Experimentally, undoped Sr2CrNbO6 (Fm-3m) has a band gap of 2.36 eV (diffuse reflectance). Neutral interstitial O in monoclinic Sr2CrNbO6 (No. 12) (30-atom cell) was studied in HSE06 (remark: not the ground state), where its theoretical widest band gap in the vicinity of the Fermi level equals 3.215 eV, its theoretical energy gap between occupied and unoccupied states equals 3.215 eV, its total magnetic moment per cell equals 9 μ_B and its largest local magnetic moment (spin contribution) equals 2.538 μ_B. Within PBEsol, orthorhombic Sc2Co3RhSn2 (No. 69) is found to have a ΔEf of -0.45 eV atom⁻¹. Within PET-OMat-S (machine-learned potential), a neutral Ti monovacancy (5-fold site) in hexagonal Ti5P3 (No. 193) (32-atom cell, P-rich) is found to have a formation energy of 0.51 eV. S substituting for N (next to 1 Ga and 3 In) in In2GaN3 (C2221) (1 in 12) was studied in HSE06, where its theoretical widest band gap in the vicinity of the Fermi level equals 0.829 eV and its theoretical energy gap between occupied and unoccupied states equals 0.000 eV. Within HSE06, a neutral Cd monovacancy (site 2 of 8) in monoclinic Cd8SSeTe6 (No. 8) (32-atom cell) is found to have a theoretical widest band gap in the vicinity of the Fermi level of 1.589 eV and a theoretical energy gap between occupied and unoccupied states of 0.000 eV. A neutral In monovacancy in tetragonal CuIn (No. 87) (24-atom cell, In-rich) was studied in PET-MAD-S 1.6 (machine-learned potential), where its formation energy equals 1.20 eV. a tetragonal BaIr2GaSn(1 0 0) slab (No. 129) (4.4 Å film) was studied in PBEsol, where its work function Φ equals 2.97 eV. Within HSE06, the (11-20) surface of BaSrPtSi (R3m) (6.4 Å film) is found to have a theoretical electronic band gap of 0.00 eV. a trigonal BeCdZnTe3(11-20) slab (No. 156) (4.3 Å film) was studied in mBEEF (remark: doubtful: it includes the strain energy of another functional's geometry), where its surface energy per unit area equals 0.15 J m-2. Within HSE06, rhombohedral In2Ga2PSb3 (No. 166) is found to have a density of electronic states g(E) within roughly 0.2 eV on either side of the Fermi level of 0.446 states/eV per atom. an orthorhombic CaMg5Cu2(0 1 0) slab (No. 71) (8.2 Å film) was studied in r2SCAN, where its surface energy per unit area equals 0.80 J m-2. LaPd2Ga (R-3m) was studied in r2SCAN, where its lattice parameter a equals 4.415 Å, its length of lattice vector c equals 14.73 Å, its ρ equals 8.444 g cm⁻³, its average nearest-neighbor distance ⟨dNN⟩ equals 2.734 Å and its separation of the closest pair of atoms equals 2.622 Å. Within HSE06, a tetragonal HfTi2C2N(1 1 0) slab (No. 107) (8.8 Å film) (remark: doubtful: it includes the strain energy of another functional's geometry) is found to have a surface energy per unit area of 1.45 J m-2. Within PBEsol, a tetragonal YAu2Ga2(1 0 0) slab (No. 139) (7.9 Å film) is found to have a density of electronic states g(E) within roughly 0.2 eV on either side of the Fermi level of 0.605 states/eV per atom. orthorhombic ZrIrSi (No. 62) was studied in PBEsol, where its Debye temperature (elastic) equals 436.2 K. Within r²SCAN+rVV10, a 2D sheet of orthorhombic AuInTe2 (No. 49) (4 layers) is found to have a theoretical Eg (direct) of 1.341 eV. Within revTPSS, tetragonal WPt3Ag2 (No. 123) is found to have a density of electronic states g(E) within roughly 0.4 eV on either side of the Fermi level of 0.602 states/eV per atom. Within PBEsol, a neutral C interstitial in Nb2VSi2 (P4/mbm) (30-atom cell) is found to have a density of electronic states g(E) within roughly 0.4 eV on either side of the Fermi level of 0.693 states/eV per atom. An Y-for-La substitution (next to 10 Mg and 3 Pd) in orthorhombic Mg4La2PtPd (No. 38) (1 in 6) was studied in r2SCAN, where its lattice parameter a equals 8.337 Å, its unit-cell parameter b equals 4.288 Å, its length of lattice vector c equals 10.44 Å, its mean dopant–neighbour distance over the 13 closest atoms equals 3.345 Å and its volume change per atom equals -1.207 %. Within HSE06, S substituting for O (next to 4 Ca) in Ca2Ru2O7 (I41/amd) (1 in 28) is found to have an energy of substitution of 3.38 eV. rhombohedral CaNi4O8 (No. 166) was studied in BEEF-vdW (remark: doubtful: the moment doesn't fit the electron count, so bands are partly filled on this k-mesh), where its largest local magnetic moment (spin contribution) equals 1.450 μ_B. A neutral vanadium antisite on the Te site in orthorhombic Cu3VS2Te2 (No. 35) (32-atom cell, from the pure elements) was studied in AM05 (remark: doubtful: it includes the strain energy of another functional's geometry), where its formation energy equals 4.87 eV. monoclinic Fe4Pt3Pd2 (No. 12) was studied in vdW-DF-C09 (remark: doubtful: it includes the strain energy of another functional's geometry), where its ΔEf equals -0.11 eV atom⁻¹. Within PBEsol, Cd substituting for In (7-fold site) in Pt3In4 (R-3m) (1 in 16) is found to have a density of electronic states g(E) within roughly 0.4 eV on either side of the Fermi level of 0.408 states/eV per atom.